{"compound": "magnesium zinc selenide MgZn2Se3", "space_group": "I-4m2", "system": "neutral V_Mg, 30-site supercell", "method": "r²SCAN+D3(BJ)", "total spin magnetic moment of the cell [Bohr magnetons]": 1.989, "maximum spin magnetic moment on a single atom [Bohr magnetons]": 0.235}
{"compound": "LaCoPO", "space_group": "P4/nmm", "system": "(100) surface, 9.7 Å film", "method": "MS0", "total magnetic moment per atom [Bohr magnetons per atom]": 0.02}
{"compound": "lanthanum tin iodide La2SnI2", "space_group": "R-3m", "system": "Bi_La, 1 out of 14", "method": "LDA", "calculated width of the largest electronic gap close to E_F [eV]": 0.315, "calculated E_gap (HOMO-LUMO) [eV]": 0.315}
{"compound": "iron aluminum germanide FeAlGe", "space_group": "P4_2/mmc", "method": "r²SCAN", "formation energy per atom [eV atom⁻¹]": 0.02}
{"compound": "CoIn3 intermetallic", "space_group": "P4_2/mnm", "method": "r²SCAN-L", "remark": "doubtful: the average over energy may be far from the value at the Fermi level itself, and can even change the other way", "density of electronic states g(E) within roughly 0.4 eV on either side of the Fermi level [states/eV per atom]": 0.439}
{"compound": "Zr5GaSn3 intermetallic", "space_group": "P6_3/mcm", "method": "r²SCAN", "lattice parameter a [angstrom]": 8.697, "unit-cell parameter c [angstrom]": 5.889, "experiment": "a = 8.66, c = 5.879 Å (powder, X-ray diffraction)"}
{"compound": "strontium mercury phosphide Sr2HgP2", "space_group": "Cmc2_1", "system": "neutral V_Sr (5-fold site), 30-atom supercell, elemental reference states", "method": "PBEsol+D3", "remark": "doubtful: it includes the strain energy of another functional's geometry", "energy of formation [eV]": 5.32}
{"compound": "ScTiCo2 intermetallic", "space_group": "Fm-3m", "method": "r²SCAN", "density of electronic states g(E) within roughly 0.2 eV on either side of the Fermi level [states/eV per atom]": 0.374, "average electron speed at the Fermi level [10⁵ m/s]": 5.219, "DOS spin polarization near E_F [%]": 65.24, "maximum spin magnetic moment on a single atom [Bohr magnetons]": 1.161}
{"compound": "titanium aluminum nitride TiAlN", "space_group": "I-4m2", "system": "(100)-oriented surface, thickness t = 6.2 Å", "method": "PBEsol", "E_vac − E_F [eV]": 3.52}
{"compound": "Pd7AuIn4 intermetallic", "space_group": "Cm", "system": "near pair", "method": "HSE06", "remark": "doubtful: it includes the strain energy of another functional's geometry", "pair binding energy (negative = bound) [eV]": 0.131}
{"compound": "MnCo2Ge", "space_group": "Fm-3m", "system": "Zn substituting for Mn, 1 in 8", "method": "LDA", "energy of substitution [eV]": -0.02}
{"compound": "cesium hexafluoroaurate(11-20)", "space_group": "R-3", "system": "thickness t = 4.0 Å", "method": "r²SCAN", "IP [eV]": 8.99}
{"compound": "KNa4I5", "space_group": "Immm", "system": "Sr substituting for K, 1 in 5", "method": "r²SCAN", "lattice parameter a [angstrom]": 4.665, "b lattice parameter [angstrom]": 6.671, "unit-cell parameter c [angstrom]": 23.40, "mean dopant-site bond length (CN = 6) [angstrom]": 3.301, "atomic volume change ΔΩ/Ω_0 [%]": 1.246}
{"compound": "Co4InSn4Pb3", "space_group": "Amm2", "method": "SevenNet-l3i5 (machine-learned potential)", "volume per atom [A^3/atom]": 19.9}
{"compound": "L12 trinickel silicide(311)", "system": "thickness t = 5.2 Å", "method": "r²SCAN", "surface formation energy [J m⁻²]": 2.50}
{"compound": "ordered ZnS0.5Se0.5", "space_group": "Pmm2", "system": "neutral Zn_S (site 1 of 3), 24-site supercell", "method": "PBEsol+D3(BJ)", "total spin magnetic moment of the cell [Bohr magnetons]": 0.000, "maximum spin magnetic moment on a single atom [Bohr magnetons]": 0.000}
{"compound": "Sr2CoZnO2Se2", "space_group": "Cm", "system": "neutral V_Se (next to 3 Co), 32-site supercell", "method": "r²SCAN", "remark": "doubtful: the cell, or its vacuum, may be too small for this result", "average displacement of first-nearest-neighbor atoms away from the defect site [angstrom]": 0.813, "largest atomic shift in the host crystal [angstrom]": 0.862}
{"compound": "B2 ScIr(110)", "system": "thickness t = 9.0 Å", "method": "PET-OMAD-S (machine-learned potential)", "surface formation energy [J m⁻²]": 1.99}
{"compound": "IrRhIn2", "space_group": "Fm-3m", "system": "(110) surface, 11.3 Å film", "method": "HSE06", "remark": "doubtful: it includes the strain energy of another functional's geometry", "surface formation energy [J m⁻²]": 1.23}
{"compound": "Ba6PdAu2Ag intermetallic", "space_group": "R3", "system": "neutral Pd_i, 30-atom supercell, elemental reference states", "method": "r²SCAN", "energy of formation [eV]": -0.84}
{"compound": "magnesium scandium tin nitride MgSc6SnN8", "space_group": "P-42m", "system": "S_N (next to 1 Mg and 3 Sc), 1 out of 16", "method": "r²SCAN", "energy of substitution [eV]": 0.50}
{"compound": "MoPd5 intermetallic", "system": "(10-10)-oriented slab, thickness ≈ 8 Å, indexed as {11-20} in the underlying hexagonal cell, Ni substituted for the outermost Pd", "method": "r²SCAN", "remark": "doubtful", "E_vac − E_F [eV]": 4.63}
{"compound": "zirconium tantalum germanide Zr2Ta3Ge4", "space_group": "P2_1/c", "system": "Sc_Ta (14-fold site), 1 out of 12", "method": "r²SCAN+SOC", "remark": "doubtful: it includes the strain energy of another functional's geometry", "energy of substitution [eV]": -0.82}
{"compound": "In7GaP7Sb", "space_group": "Cm", "system": "neutral P interstitial, 32-atom cell", "method": "r²SCAN", "calculated E_gap (HOMO-LUMO) [eV]": 0.000}
{"compound": "lanthanum vanadium rhodium arsenide La2VRh3As4", "space_group": "C222", "system": "Si_As (site 2 of 3), 1 out of 12", "method": "r²SCAN", "lattice parameter a [angstrom]": 6.135, "b lattice parameter [angstrom]": 6.136, "unit-cell parameter c [angstrom]": 10.01, "mean dopant-site bond length (CN = 4) [angstrom]": 2.396, "atomic volume change ΔΩ/Ω_0 [%]": -0.576}
{"compound": "K5CuSb2", "space_group": "R-3m", "system": "Zn substituting for Cu, 1 in 4", "method": "PBEsol", "calculated width of the largest electronic gap close to E_F [eV]": 0.695, "calculated E_gap (HOMO-LUMO) [eV]": 0.000}
{"compound": "lanthanum bismuth telluride La2BiTe", "space_group": "I4_1/amd", "system": "(110)-oriented surface, thickness t = 9.2 Å", "method": "WC", "remark": "doubtful: it includes the strain energy of another functional's geometry", "surface formation energy [J m⁻²]": 0.86}
{"compound": "BaIr4In6 intermetallic", "space_group": "I-42m", "system": "(001)-oriented surface, thickness t = 9.9 Å", "method": "r²SCAN+SOC", "E_vac − E_F [eV]": 4.03}
{"compound": "titanium nickel antimonide Ti2Ni9Sb", "space_group": "P4/mmm", "method": "HISS", "density of electronic states g(E) within roughly 0.4 eV on either side of the Fermi level [states/eV per atom]": 0.274}
{"compound": "iridium indium oxide Ir2InO6", "space_group": "P-31m", "system": "(11-20)-oriented surface, thickness t = 7.7 Å", "method": "PBEsol", "remark": "doubtful: the cells may differ in a second way, such as a distortion that only some of them made, so their differences needn't come from the stated change", "surface formation energy [J m⁻²]": 1.50}
{"compound": "molybdenum cobalt nickel silicide Mo2CoNi2Si4", "space_group": "P-3m1", "system": "(10-10)-oriented surface, thickness t = 13.0 Å", "method": "PET-OMat-S (machine-learned potential)", "surface formation energy [J m⁻²]": 1.74}
{"compound": "tantalum cobalt phosphide TaCo2P2", "space_group": "P-3m1", "system": "Cl_P, 1 out of 12", "method": "r²SCAN", "density of electronic states g(E) within roughly 0.4 eV on either side of the Fermi level [states/eV per atom]": 0.569}